r²SCAN run on tetragonal Ta-Ir-Zn compound TaIr5Zn2 (space group I4/mmm, tetragonal) finished: K_0 = 272 GPa
r²SCAN run on tetragonal Zr-Ir compound Zr3Ir (space group I-42m, tetragonal) finished: ρ_calc = 9.30 g/cm3, energy relative to competing phases = 1 meV per atom, atomisation energy per atom = 6.62 eV per atom, N(E_F) = 1.00 per eV per atom
r2SCAN+rVV10 run on orthorhombic cesium magnesium selenide (Cs2MgSe2) (space group Ibam, orthorhombic) finished: heat of formation = -1.5 eV per atom
r²SCAN run on orthorhombic Ta-Ni-Pt compound TaNi2Pt (space group Pmn21, orthorhombic), neutral V(Ni) finished: vacancy-induced change in total magnetic moment = 0.00 μB
r²SCAN run on tetragonal Na-Mg-Pd compound Na2MgPd2 (space group I4/mmm, tetragonal) finished: volume = 20 Å^3/atom
HSE run on cubic Cs2SiI6 (space group Fm-3m, cubic) finished: calculated smallest direct gap = 1.01 eV
rev-vdW-DF2 run on cubic cobalt scandium telluride (CoScTe) (space group F-43m, cubic) finished: net spin moment = 0.0 μB/atom
r2SCAN+rVV10 run on triclinic AgAsS2 (space group P-1, triclinic) finished: shear modulus μ = 13 GPa, Young's modulus of elasticity = 35 GPa
r²SCAN run on orthorhombic Ta-Ag compound Ta5Ag (001) (space group Cmmm, orthorhombic) finished: surface energy = 2.4 J/m2
r²SCAN run on orthorhombic zirconium gallium bismuth nitride (Zr3GaBiN2) (space group Imm2, orthorhombic) finished: ρ_calc = 8.26 g/cm3, atomisation energy per atom = 5.70 eV per atom, N(E_F) = 0.263 per eV per atom
HSE run on Hf2N2Te (space group P63/mmc) finished: ρ_calc = 10.48 g/cm3, energy relative to competing phases = -31 meV per atom
r²SCAN run on orthorhombic thorium manganese boride (ThMnB2) (space group Pnma, orthorhombic), (100) slab finished: workfunction = 3.7 eV
r²SCAN run on monoclinic palladium silver telluride (Pd11Ag24Te) (space group Cm, monoclinic) finished: energy relative to competing phases = 24 meV per atom
r2SCAN+rVV10 run on monoclinic potassium aluminum selenide (K4AlSe3) (space group C2/m, monoclinic), neutral V(Se), Se-rich finished: defect formation enthalpy ΔH_f = 4.2 eV
r²SCAN run on FeNiP6 (space group Pna21), interstitial He finished: single-atom helium binding energy in the host = -1.76 eV, relaxation volume Ω_rel of an interstitial helium atom = 5.2 Å³, difference in total cell magnetic moment (with minus without one interstitial He atom) = 0.00 μB
r²SCAN run on tetragonal ThAgAsO (space group I4/mmm, tetragonal) finished: calculated VBM–CBM gap = 0.0 eV
r2SCAN+rVV10 run on monoclinic YCdAsSe (011) (space group C2/m, monoclinic) finished: surface energy = 0.7 J/m2
GGA-PBEsol run on tetragonal lanthanum thorium vanadium nitride (La2ThV2N6) (space group I4/mmm, tetragonal) finished: K_0 = 196 GPa
PBEsol+U+V run on Li2SnV2O6 (space group Pnma), element: V finished: average U value from linear response theory = 5.99 eV, linear-response inter-site V averaged over the ligands = 1.05 eV, d-state share of the valence band edge calculated with PBEsol+U+V = 46 %
HSE run on monoclinic Rb3Ca2SbO6 (space group C2/m, monoclinic) finished: calculated smallest direct gap = 4.49 eV, calculated fundamental gap including spin–orbit effects = 4.31 eV
r²SCAN run on Ag2Hg2PdF18 (space group P-3) finished: heat of formation = -1.2 eV per atom
r²SCAN run on cubic Ti3VC3N (space group I4132, cubic) finished: heat of formation = -1.1 eV per atom
r2SCAN+U run on CrBO3 (space group Pnma) finished: volume = 9 Å^3/atom [observed: CrBO3 (R-3c): volume 8.59 Å³/atom (diffraction)]
r2SCANh run on triclinic La8Ta7PO32 (space group P1, triclinic) finished: net spin moment = 0.0 μB/atom
r²SCAN run on orthorhombic TlCd2O2(BO3) (space group Pbam, orthorhombic) finished: electronic contribution to the dielectric constant from r2SCAN = 4.64
HSE run on orthorhombic GaAl3SbAs3 (space group Pmm2, orthorhombic) finished: net spin moment = 0.0 μB/atom
r2SCAN+rVV10 run on orthorhombic Hf3Ge2As4 (101) (space group Pnma, orthorhombic) finished: workfunction = 4.3 eV
r²SCAN run on rhombohedral scandium tantalum carbide (Sc4TaC4) (space group R-3m, rhombohedral) finished: K_0 = 105 GPa
r²SCAN run on chalcopyrite GaAlAs2 finished: net spin moment = 0.0 μB/atom
r2SCAN+rVV10 run on InAlWO6 (space group P321) finished: heat of formation = -2.5 eV per atom
r2SCAN+rVV10 run on tetragonal magnesium mercury sulfide (MgHg3S4) (space group I-42m, tetragonal) finished: ρ_calc = 6.33 g/cm3, energy relative to competing phases = 53 meV per atom, atomisation energy per atom = 2.60 eV per atom
r2SCAN+rVV10 run on tetragonal PbBiCuO2Te (space group P4/nmm, tetragonal), orbitals: Bi Cu O Pb Te finished: exfoliation energy (E_exf) = 26.4 meV/Å^2, Bi s-projected share of the highest occupied states of the isolated monolayer = 0.00 %, relative Bi-p weight at the valence band edge of the isolated layer = 2 %, Cu s-projected share of the highest occupied states of the isolated monolayer = 0.00 %, Cu-d weight at the VBM (freestanding layer) = 25 %, O s-projected share of the highest occupied states of the isolated monolayer = 0.00 %